DFT results

compound, space group, case, expt., method, remark, result
PbGeAs2, R3m, -, -, DFT-LDA, -, density of states N(E) averaged over approximately E_F ± 0.2 eV 0.171 states/eV per atom; avg. Fermi velocity v_F 3.504 10⁵ m/s
ZnSnS₂, "P4mm, tetragonal", -, -, rev-vdW-DF2, doubtful, density of states N(E) averaged over approximately E_F ± 0.2 eV 0.175 states/eV per atom
TaNbMo₂Se₈, -, "two-dimensional structure, +0.75% uniaxial strain in its plane, at right angles to a shortest lattice vector", -, GGA-PBE, -, density of states N(E) averaged over approximately E_F ± 0.2 eV 0.599 states/eV per atom; strain energy per atom 0.598 meV per atom; uniaxial stress as force per unit width (positive for tension) 0.667 N/m
MnAgBr2, R3m, -, -, GGA-PBEsol, -, density of states N(E) averaged over approximately E_F ± 0.2 eV 0.494 states/eV per atom; avg. Fermi velocity v_F 1.618 10⁵ m/s; electron spin polarization in an energy window around E_F -80.08 %; maximum spin magnetic moment on a single atom 3.806 Bohr magnetons
AuAgGa₂, "Fm-3m, cubic", -, -, GGA-PBE, -, density of states N(E) averaged over approximately E_F ± 0.2 eV 0.354 states/eV per atom; avg. Fermi velocity v_F 11.68 10⁵ m/s; second-order elastic constant C11 63.83 GPa; second-order elastic constant C12 74.26 GPa; second-order elastic constant C44 -7.60 GPa
B1 chromium nitride, -, -, "ordered moment = 2.4 μB (for Cr, in the orthorhombic phase below the Néel point, by neutron diffraction)", revPBE, not the ground state, density of states N(E) averaged over approximately E_F ± 0.2 eV 1.026 states/eV per atom; avg. Fermi velocity v_F 2.147 10⁵ m/s; electron spin polarization in an energy window around E_F 75.15 %; maximum spin magnetic moment on a single atom 2.459 Bohr magnetons
palladium, -, -, -, TPSS, -, density of states N(E) averaged over approximately E_F ± 0.2 eV 2.138 states/eV per atom; avg. Fermi velocity v_F 2.870 10⁵ m/s
MoNi₂Sn, "Fm-3m, cubic", +1% biaxial strain in the (001) plane, -, LDA (VWN), -, density of states N(E) averaged over approximately E_F ± 0.2 eV 1.299 states/eV per atom; avg. Fermi velocity v_F 2.236 10⁵ m/s; electron spin polarization in an energy window around E_F 19.17 %; maximum spin magnetic moment on a single atom 0.390 Bohr magnetons
PdTe2, P-3m1, -, -, LDA+SOC, -, density of states N(E) averaged over approximately E_F ± 0.2 eV 0.500 states/eV per atom
silver(II) fluoride, "P4₂/mnm, tetragonal", -, -, r2SCAN+D4, -, density of states N(E) averaged over approximately E_F ± 0.2 eV 0.544 states/eV per atom
SnWTe₄, "P3m1, trigonal", -, -, r2SCAN+rVV10, -, density of states N(E) averaged over approximately E_F ± 0.2 eV 0.473 states/eV per atom
BaSrNb2O6, Fm-3m, -, -, GGA-PBEsol, -, density of states N(E) averaged over approximately E_F ± 0.2 eV 0.257 states/eV per atom
Mg₄VN₄, "P-43m, cubic", "+2.4% biaxial strain in the (001) plane, other dimensions held", -, GGA-PBE, -, density of states N(E) averaged over approximately E_F ± 0.2 eV 0.332 states/eV per atom; electron spin polarization in an energy window around E_F 99.98 %; maximum spin magnetic moment on a single atom 0.862 Bohr magnetons
NaSr₂SiCl, "P4mm, tetragonal", -, -, GGA-PBEsol, -, density of states N(E) averaged over approximately E_F ± 0.2 eV 0.296 states/eV per atom
Hg₂SSe, "R-3m, rhombohedral", on the lattice of Pb2SSe, -, GGA-PBE, -, density of states N(E) averaged over approximately E_F ± 0.2 eV 0.546 states/eV per atom; avg. Fermi velocity v_F 4.147 10⁵ m/s
TiMoN, "I4₁md, tetragonal", +1.6% biaxial strain in the (001) plane, -, GGA-PBE, -, density of states N(E) averaged over approximately E_F ± 0.2 eV 0.832 states/eV per atom; strain energy per atom 7.744 meV per atom; average in-plane stress (tensile positive) 6.387 GPa
CoZrNi₂Si₄, "Pm, monoclinic", on the lattice of CoPtNi2Si4, -, PW91, -, density of states N(E) averaged over approximately E_F ± 0.2 eV 0.397 states/eV per atom
Sr2HfRuO6, C2/m, -, -, DFT-LDA, -, density of states N(E) averaged over approximately E_F ± 0.2 eV 0.325 states/eV per atom; electron spin polarization in an energy window around E_F -63.54 %; maximum spin magnetic moment on a single atom 0.994 Bohr magnetons
TiTaCo₆, "P4/mmm, tetragonal", -, -, GGA-PBE, -, density of states N(E) averaged over approximately E_F ± 0.2 eV 1.119 states/eV per atom; electron spin polarization in an energy window around E_F -60.42 %; maximum spin magnetic moment on a single atom 1.099 Bohr magnetons
NbIr, Pmma, -, -, r²SCAN, -, density of states N(E) averaged over approximately E_F ± 0.2 eV 0.908 states/eV per atom
Ag₂CuSn, "Pm, monoclinic", -, -, r²SCAN, -, density of states N(E) averaged over approximately E_F ± 0.2 eV 0.256 states/eV per atom
PdPtGeSi, "Pm, monoclinic", on the lattice of PdNiGeSi, -, GGA-PBEsol, -, density of states N(E) averaged over approximately E_F ± 0.2 eV 0.257 states/eV per atom
lutetium nickel borocarbide, "I4/mmm, tetragonal", +1.5% uniaxial strain along [110], -, GGA-PBEsol, -, density of states N(E) averaged over approximately E_F ± 0.2 eV 0.482 states/eV per atom; strain energy per atom 2.094 meV per atom; uniaxial normal stress (compression negative) 4.297 GPa
PbSiGe₂, "R3m, rhombohedral", -3% uniaxial strain along [1-100], -, GGA-PBEsol, -, density of states N(E) averaged over approximately E_F ± 0.2 eV 0.161 states/eV per atom; avg. Fermi velocity v_F 6.337 10⁵ m/s; strain energy per atom 5.567 meV per atom; uniaxial normal stress (compression negative) -2.135 GPa